[DFT (PBEsol)] magnesium zinc oxide (Mg₂ZnO₃) [P-3m1]: volume = 11.1 Å³ per atom
[DFT (PBEsol)] H₂ZnSO₅ [P-1], -2.4% (100) biaxial strain: mean electron mass = 0.48 electron masses
[DFT (PBEsol)] gold copper oxide (AuCuO) [Cmme] (remark: doubtful): volume = 14.8 Å³ per atom
[DFT-LDA] ZrMoRu2N2 [P4mm], at 8 GPa: density of states within about 0.2 eV of the Fermi level = 0.759 states/eV per atom
[EAM (force field)] Co-Ni-Cu compound Co₃Ni₄Cu [P2/m]: shear modulus (Hill average) = 74.91 GPa, Young's modulus (Hill average) = 196.6 GPa, Poisson's ratio (Hill average) = 0.312, longitudinal speed of sound in a polycrystal = 5.554 km/s, transverse speed of sound in a polycrystal = 2.903 km/s, elastic Debye temperature = 433.5 K
[PET-MAD-S 1.6+D3(BJ) (machine-learned potential)] In2SeS [P63mc]: elastic constant C44 = 9.60 GPa, Poisson's ratio (Hill average) = 0.279
[r2SCAN+D3(BJ)] titanium molybdenum sulfide (TiMoS₄) [P-6m2]: energy of formation = -1.23 eV per atom
[HSE06 hybrid DFT] Ga2SeS, sheet (remark: doubtful): electron affinity = 3.53 eV
[DFT-LDA] GeSb₂S₄ [R-3m]: density of states within about 0.2 eV of the Fermi level = 0.405 states/eV per atom
[DFT (PBE)] indium copper aluminum oxide (InCuAl₂O₄) [P-6m2]: bulk modulus = 154 GPa
[AM05] orthorhombic barium titanate, +3% [010] uniaxial strain: volume = 13.3 Å³ per atom [expt.: unstrained BaTiO3 (Amm2): volume 12.87 Å³/atom (diffraction)]
[vdW-DF-cx] LaIBr [P-3m1], ordering with P-3m1 symmetry, 25% of pairs unlike (remark: doubtful: it includes the strain energy of another functional's geometry): energy relative to the P-6m2 order = -2.003 meV/atom